[DFT-PBE] In2Ga3P4As in Imm2, no. 44, +0.8% biaxial strain in the (010) plane: unit-cell parameter a = 4.081 Å, b lattice parameter = 4.032 Å, c-axis lattice parameter = 29.00 Å, density = 4.438 g/cc, average nearest-neighbour interatomic distance = 2.471 Å, shortest In–neighbor distance in the first coordination shell = 2.554 Å
[DFT-PBEsol] MnP-type NiGe, -0.8% biaxial strain in the (100) plane: unit-cell parameter a = 5.364 Å, b lattice parameter = 3.414 Å, c-axis lattice parameter = 5.688 Å, density = 8.374 g/cc, average nearest-neighbour interatomic distance = 2.323 Å, shortest Ge–neighbor distance in the first coordination shell = 2.323 Å; vs lab value: NiGe (Pnma): a = 5.4, b = 3.45, c = 5.85 Å (powder, X-ray diffraction, on the paper's own axes)